| Formula | Space group | System | Method | Result | experiment |
|---|---|---|---|---|---|
| MgNb2O6 | C2/c | - | DFT-HSE06 | enthalpy of formation -2.8 eV atom⁻¹ | MgNb2O6 (Pbcn): formation enthalpy -2576 kJ/mol, or -2.966 eV/atom (powder, DSC heat of reaction of MgO with Nb2O5) |
| Bi2Ni2O7 | Fd-3m | - | DFT-r2SCAN | density ρ 8.43 g/cm^3; energy above the lowest-energy combination of other phases 130 meV/atom; energy of cohesion 4.03 eV atom⁻¹; electronic DOS g(E_F) 0.51 per eV per atom | - |
| Ce2TeI2 | R-3m | - | r2SCAN+rVV10 | cell volume per atom 38 Å^3/atom | - |
| Rb2VSe3 | C2/m | - | r2SCAN+rVV10 | cell volume per atom 33 Å^3/atom | - |
| ScInP2 | P3m1 | neutral vacancy on the indium sublattice (V_In), In-rich | r2SCAN+rVV10 | E_form 2.7 eV | - |
| Zn29SiTe24S6 | P1 | - | HSEsol | cell volume per atom 26 Å^3/atom | - |
| YB4 | P4/mbm | - | DFT-r2SCAN | enthalpy of formation -0.7 eV atom⁻¹ | formation enthalpy -261.7 kJ/mol (UB4 type, 298 K, reaction calorimetry with Pt) |
| Ti2TaMoC4 | I-4m2 | - | DFT-r2SCAN | bulk elastic modulus 307 GPa | - |